Computed values

## RbNaCdSe2 (Cccm)
LDA results
remark: doubtful: it includes the strain energy of another functional's geometry
formation energy: -0.93 eV/atom

## NbNiGe (I4/mmm, tetragonal)
optB86b-vdW results
remark: doubtful: it includes the strain energy of another functional's geometry
formation energy: -0.45 eV/atom

## silver(II) fluoride (AgF2) (Pbcn, orthorhombic)
r2SCAN results
formation energy: -1.25 eV/atom
experiment: AgF2 (Pbca): formation enthalpy = -360.1 kJ/mol (at 298 K, from a thermochemical table)

## zirconium tritelluride (ZrTe3) (P21/m, monoclinic)
r²SCAN+D3(BJ) results
formation energy: -0.84 eV/atom

## TaNbC2 (R3m)
r²SCAN+SOC results
remark: doubtful: it includes the strain energy of another functional's geometry
formation energy: -0.67 eV/atom

## HfZr5B3N2 (Cm, monoclinic)
MS-B86bl results
remark: doubtful: it includes the strain energy of another functional's geometry
formation energy: -0.94 eV/atom

## RbKZn2P2 (P-3m1, trigonal)
PBEsol results
formation energy: -0.43 eV/atom

## Cs2Al2P2S (C2/m, monoclinic)
PET-OMAD-S (machine-learned potential) results
formation energy: -0.81 eV/atom

## Li9SiGe2 (Immm, orthorhombic)
MACE-MPA-0 (machine-learned potential) results
formation energy: -0.29 eV/atom

## Ca5ZnPb3 (P63/mcm, hexagonal)
HSE06 results
remark: doubtful: it includes the strain energy of another functional's geometry
formation energy: -0.52 eV/atom

## TaRhNi4 (F-43m, cubic)
r²SCAN+rVV10 results
formation energy: -0.29 eV/atom

## molybdenum triselenide (MoSe3) (Cmcm, orthorhombic)
BEEF-vdW results
formation energy: -0.02 eV/atom

## chalcopyrite-type zinc tin antimonide
LDA results
formation energy: -0.03 eV/atom

## Au6Ag2Zn3 (C2/m, monoclinic)
rVV10+SOC results
formation energy: -0.12 eV/atom

## Ag3Cu2 (I4/mmm, tetragonal)
optPBE-vdW results
remark: doubtful: it includes the strain energy of another functional's geometry
formation energy: 0.06 eV/atom

## VRu2Zn (P4/mmm, tetragonal)
r2SCAN results
formation energy: -0.30 eV/atom

## YScTe3 (P21/m, monoclinic)
PET-OMAD-S (machine-learned potential) results
formation energy: -1.30 eV/atom

## HfPtSe3Te (Cm)
r2SCAN results
remark: doubtful: it includes the strain energy of another functional's geometry
formation energy: -0.87 eV/atom

## AuCuSn2 (P-3m1, trigonal)
r²SCAN+SOC results
remark: doubtful: it includes the strain energy of another functional's geometry
formation energy: -0.07 eV/atom

## Pb4SnTe5 (I4/mmm, tetragonal)
LDA results
remark: doubtful: it includes the strain energy of another functional's geometry
formation energy: -0.32 eV/atom

## SrHOI (C2/m, monoclinic)
r2SCAN results
formation energy: -2.10 eV/atom

## BaSr2Au3O6 (C2/m)
WC results
formation energy: -1.47 eV/atom

## Ga4PBiSb2 (P-42m)
rMS-RPBEl results
formation energy: -0.10 eV/atom

## SrCaMg4Al4N8 (P1, triclinic)
PBEsol results
formation energy: -1.18 eV/atom